Task: estimate the PBE result for Cu3Au-type Pt$_3$V (same cell size and shape as FePt$_3$).
Answer: electronic density of states near the Fermi level (within about 0.2 eV) 1.048 states/eV per atom, avg. Fermi velocity v$_F$ 2.698 10⁵ m/s, spin polarization P close to the Fermi level 72.35 % and maximum atom-resolved spin moment 1.402 μ_B
Measurements on unstrained Pt3V (phase not stated) find an ordered moment of 1 μB (for V, 1.7 K, atomically ordered).

Task: estimate the WC result for PtRu (No. 123) (biaxially strained by +1.6% in the (001) plane).
Answer: electronic density of states near the Fermi level (within about 0.2 eV) 1.413 states/eV per atom, avg. Fermi velocity v$_F$ 4.594 10⁵ m/s and average in-plane stress (σ$_{xx}$ + σ$_{yy}$)/2 (tensile > 0) 6.300 GPa

Task: estimate the PBEsol result for Pd$_2$SrGe$_2$ (No. 139).
Answer: electronic density of states near the Fermi level (within about 0.2 eV) 0.551 states/eV per atom, direction-averaged Drude plasma frequency 5.356 eV, free-carrier plasma energy in the ab plane 5.221 eV, bare c-axis plasma frequency ω$_p$,c 5.615 eV, direction-averaged ρλ 11.09 10⁻¹⁶ Ω m² and ρ$_{0λ}$ within the basal plane 10.86 10⁻¹⁶ Ω m²

Task: estimate the RPBE result for gray antimony (Sb) (biaxially strained by -0.5% in the (0001) plane) (remark: doubtful: the k-mesh, or the interpolation on it, may be too coarse).
Answer: electronic density of states near the Fermi level (within about 0.2 eV) 0.077 states/eV per atom

Q: What does PBEsol give for titanium (No. 225)?
A: The electronic density of states near the Fermi level (within about 0.2 eV) is 1.658 states/eV per atom and the avg. Fermi velocity v$_F$ is 3.527 10⁵ m/s.

Q: What does LDA give for tellurium (No. 221) (uniaxial strain ε = -1% along [110])?
A: The electronic density of states near the Fermi level (within about 0.2 eV) is 0.594 states/eV per atom and the avg. Fermi velocity v$_F$ is 15.19 10⁵ m/s.

Task: estimate the PBEsol result for an ultrathin sheet of ReWS$_3$Se.
Answer: electronic density of states near the Fermi level (within about 0.2 eV) 0.476 states/eV per atom

Q: What does r2SCAN give for GaMnPt$_2$ (No. 225) (same cell size and shape as Co$_2$MnGa)?
A: The electronic density of states near the Fermi level (within about 0.2 eV) is 0.424 states/eV per atom, the avg. Fermi velocity v$_F$ is 6.483 10⁵ m/s, the spin polarization P close to the Fermi level is -24.92 %, the elastic tensor component C$_{11}$ is 432.9 GPa, the elastic tensor component C$_{12}$ is 649.2 GPa and the elastic tensor component C$_{44}$ is 236.5 GPa.

Q: What does PBEsol give for CuAgO$_4$ (No. 38) (under 2.5 GPa)?
A: The electronic density of states near the Fermi level (within about 0.2 eV) is 0.709 states/eV per atom.

Q: What does vdW-DF-cx give for Hf$_4$CN$_2$ (No. 139)?
A: The electronic density of states near the Fermi level (within about 0.2 eV) is 0.458 states/eV per atom.

Task: estimate the optB88-vdW result for PbSiGe$_2$ (No. 160) (uniaxial strain ε = -3% along [1-100]).
Answer: electronic density of states near the Fermi level (within about 0.2 eV) 0.155 states/eV per atom and avg. Fermi velocity v$_F$ 6.469 10⁵ m/s

Q: What does LDA give for ZrWS$_2$Te$_2$ (No. 187) (biaxially strained by +1% in the (0001) plane)?
A: The electronic density of states near the Fermi level (within about 0.2 eV) is 0.403 states/eV per atom.

Task: estimate the AM05 result for PbHg$_2$P$_2$ (No. 115).
Answer: electronic density of states near the Fermi level (within about 0.2 eV) 0.432 states/eV per atom

Q: What does PBEsol give for iron difluoride (No. 136) ([110] axis strained by +2%, remaining dimensions unchanged) (remark: not the ground state)?
A: The electronic density of states near the Fermi level (within about 0.2 eV) is 0.539 states/eV per atom, the spin polarization P close to the Fermi level is -100 %, the maximum atom-resolved spin moment is 3.672 μ_B, the strain energy per atom is 2.844 meV/atom and the σ$_{uniaxial}$ (tensile > 0) is 4.625 GPa.
As measured, unstrained FeF2 (rutile, P42/mnm) has an ordered moment of 3.93 μB (single crystal, for Fe, high-energy nonresonant magnetic x-ray diffraction).

Task: estimate the PBEsol result for AlGaNi$_6$ (No. 123).
Answer: electronic density of states near the Fermi level (within about 0.2 eV) 0.907 states/eV per atom, spin polarization P close to the Fermi level -39.97 % and maximum atom-resolved spin moment 0.247 μ_B

Q: What does LDA give for B2 RuTi (No. 221)?
A: The electronic density of states near the Fermi level (within about 0.2 eV) is 0.276 states/eV per atom and the avg. Fermi velocity v$_F$ is 6.655 10⁵ m/s.